{"formula": "HfCo2Ag", "sg": "#123", "case": "using the HfCo2Cu cell parameters", "xc": "PBEsol", "magnetic moment per atom [μB/atom]": 0.18}
{"formula": "Hf2NbC3", "sg": "#164", "case": "+1.6% strain along the [0001] axis, no transverse cell relaxation", "xc": "r2SCAN", "mean nearest-neighbour distance [angstrom]": 2.295, "minimum first-shell coordination distance d_min of Nb [angstrom]": 2.276, "maximum distance from Nb to its first-shell neighbors [angstrom]": 2.276}
{"formula": "HfZrCSe", "sg": "#187", "xc": "r2SCAN", "N(E) within ~0.2 eV of E_F [states/eV per atom]": 0.180}
{"formula": "NiCu2In", "sg": "#123", "xc": "r2SCAN", "formation energy [eV per atom]": -0.02}
{"formula": "K2Li4BiSb", "sg": "#25", "xc": "PBEsol", "formation energy [eV per atom]": -0.54}
{"formula": "Zn4SSe2Te", "sg": "#160", "xc": "r2SCAN", "orientationally averaged effective hole mass (harmonic average) [m0]": 0.306}
{"formula": "Sc3VO6", "sg": "#146", "xc": "PBEsol", "bulk modulus K [GPa]": 195}
{"formula": "MgCd5Se2Te4", "sg": "#156", "xc": "r2SCAN", "volume per atom [Å^3/atom]": 32.8}
{"formula": "Na2InGaS4", "sg": "#82", "xc": "WC", "orientationally averaged effective hole mass (harmonic average) [m0]": 0.643}
{"formula": "MgLu3O", "sg": "#221", "case": "+3% (111) biaxial strain, out-of-plane dimension fixed", "xc": "PBEsol", "frequency of the lowest Γ-point optical mode (negative values denote imaginary frequencies) [cm⁻¹]": 92.88}
{"formula": "MgZnSeTe", "sg": "R3m", "case": "-1.6% biaxial strain in the (0001) plane", "xc": "r2SCAN", "lattice strain Δd/d_0 of the (0001) planes [%]": 1.086}
{"formula": "TiMnIrSn", "sg": "#216", "xc": "PBEsol", "arithmetic mean of the Voigt and Reuss shear moduli [GPa]": 102.2, "polycrystalline Young's modulus (Hill) [GPa]": 265.7, "elastic stiffness constant C11 [GPa]": 345.7, "elastic stiffness constant C12 [GPa]": 157.9, "elastic stiffness constant C44 [GPa]": 108.2}
{"formula": "YAlO3", "sg": "R-3c", "case": "+1.2% biaxial strain in the (0001) plane", "xc": "r2SCAN", "energy relative to the unstrained structure [meV/atom]": 4.378, "⟨σ_∥⟩ (tension positive) [GPa]": 6.039}
{"formula": "MgZnY4Sc2N2", "sg": "#139", "xc": "HSE06", "remark": "doubtful: the cell and its end members may not have kept one structure", "ΔH_mix relative to MgY2ScN (P4/mmm) and ZnY2ScN (P4/mmm) [meV/atom]": 8.403}
{"formula": "C3GeSi6", "sg": "#160", "xc": "GFN1-xTB (tight binding)", "remark": "without LO-TO splitting", "maximum zone-center phonon frequency (no LO-TO splitting) [cm⁻¹]": 709}
{"formula": "Co3PdN", "sg": "#221", "xc": "PBEsol", "volume per atom [Å^3/atom]": 10.5}
{"formula": "SrBeSi2As4", "sg": "#82", "xc": "PET-MAD-S 1.6 (machine-learned potential)", "formation energy [eV per atom]": -0.24}
{"formula": "Ag2Al2TeSe3", "sg": "C2", "xc": "HSE06", "theoretical E_gap [eV]": 2.17}
{"formula": "CsCdTlCl6", "sg": "P312", "case": "+0.75% biaxial strain in the (0001) plane", "xc": "r2SCAN", "frequency of the lowest Γ-point optical mode (negative values denote imaginary frequencies) [cm⁻¹]": 43.39, "ε_∞ (isotropic average)": 2.759, "n_avg (long-wavelength limit, mean over directions)": 1.661}
{"formula": "Pt2Au", "sg": "I4/mmm", "case": "on the lattice of Pt2Pd", "xc": "SCAN+rVV10", "N(E) within ~0.2 eV of E_F [states/eV per atom]": 1.064, "average band velocity magnitude at E_F [10⁵ m/s]": 4.359}
{"formula": "SrAu5", "sg": "#216", "xc": "r2SCAN+rVV10", "formation energy [eV per atom]": -0.45}
{"formula": "Ca2Pd3Si", "sg": "R-3m", "xc": "HISS", "theoretical E_gap [eV]": 0.00}
{"formula": "BeZn2SeTeS", "sg": "#8", "xc": "SOGGA11", "orientationally averaged effective hole mass (harmonic average) [m0]": 0.329}
{"formula": "GaS", "sg": "#166", "case": "-1.5% uniaxial strain parallel to [0001]", "xc": "TPSSh", "theoretical direct band gap [eV]": 2.328, "observed": "GaS (3-layer polytype, R-3m): band gap = 2.55 eV (film, room-temperature photoluminescence)"}